{"compound": "PtS", "space_group": "P63mc", "method": "r²SCAN", "volume [Å3/atom]": 18.8, "measured": "PtS (P42/mmc): volume 18.36 Å³/atom (diffraction)"}
{"compound": "Ru2AgCu4", "space_group": "R3m, #160", "method": "SevenNet-0 (machine-learned potential)", "volume [Å3/atom]": 13.5}
{"compound": "Ti2Ir2Co2CdGa", "space_group": "P-4m2, #115", "method": "vdW-DF-C09", "volume [Å3/atom]": 13.8}
{"compound": "cubic mercury telluride", "space_group": "F-43m, #216", "system": "(110) in-plane biaxial strain of -2%", "method": "r²SCAN", "volume [Å3/atom]": 34.8, "measured": "unstrained HgTe (F-43m): volume 34.01 Å³/atom (diffraction)"}
{"compound": "CrAs (chromium arsenide)", "space_group": "I41md, #109", "method": "r²SCAN", "volume [Å3/atom]": 16.9, "measured": "CrAs (Pnma): volume 15.57 Å³/atom (diffraction)"}
{"compound": "FeVP2O8F2", "space_group": "P-1", "method": "WC", "volume [Å3/atom]": 11.4}
{"compound": "WPtNi2Al4", "space_group": "R3m, #160", "system": "+2.25% [11-20] uniaxial strain", "method": "HSE06", "volume [Å3/atom]": 13.4}
{"compound": "Cd3Hg2ZnTe6", "space_group": "Cm", "system": "+1.5% biaxial strain in the (001) plane", "method": "PET-MAD-S 1.6 (machine-learned potential)", "volume [Å3/atom]": 34.7}